DFT results

Calculations on LuPuO4 (space group P4/mmm) with DFT-r2SCAN yield an atomic volume of 12.2 Å³ per atom.
Calculations on CsKCoO3 (space group Ama2) with r2SCAN+U yield an atomic volume of 20.0 Å³ per atom.
In the lab, KHgAs (P63/mmc) shows a volume of 29.24 Å³/atom (diffraction). Calculations on KHgAs (space group P4/nmm) with DFT-r2SCAN yield an atomic volume of 28.1 Å³ per atom.
With DFT-r2SCAN, we obtain for Mn5S8 (space group P-3m1) an atomic volume of 18.9 Å³ per atom.
Experiment gives RbCaF3 (Pm-3m) a volume of 17.56 Å³/atom (diffraction). With DFT-HSE06, we obtain for RbCaF3 (space group Pm-3m) an atomic volume of 18.0 Å³ per atom.
With DFT-r2SCAN, we obtain for BaBeSiO4 (space group P31c) an atomic volume of 13.0 Å³ per atom.
Calculations on NiIrZnGa (space group F-43m) with DFT-r2SCAN yield an atomic volume of 12.9 Å³ per atom.
With DFT-r2SCAN, we obtain for Mg2TeI2 (space group Ibam) an atomic volume of 36.9 Å³ per atom.
Experiment gives NaSbS2 (P-1) a volume of 23.95 Å³/atom (diffraction). With DFT-r2SCAN, we obtain for NaSbS2 (space group R-3m) an atomic volume of 22.9 Å³ per atom.
Calculations on Be4OF6 (space group R3) with r2SCAN+rVV10 yield an atomic volume of 9.0 Å³ per atom.
Calculations on NaNi3F12 (space group P-1) with r2SCAN+U yield an atomic volume of 11.5 Å³ per atom.
Calculations on Li3YBi2 (space group I-42d) with DFT-r2SCAN yield an atomic volume of 27.9 Å³ per atom.
With DFT-r2SCAN, we obtain for GdPt3B2 (space group P6/mmm) an atomic volume of 14.2 Å³ per atom.
With DFT-r2SCAN, we obtain for Sc5CAs3 (space group P63/mcm) an atomic volume of 17.7 Å³ per atom.
With DFT-r2SCAN, we obtain for Mn4SbAs (space group P4mm) an atomic volume of 17.4 Å³ per atom.
Measurements on Pb3(PO4)2 (C2/c) find a volume of 13.94 Å³/atom (298 K, diffraction). With DFT-r2SCAN, we obtain for rhombohedral Pb3(PO4)2 an atomic volume of 13.6 Å³ per atom.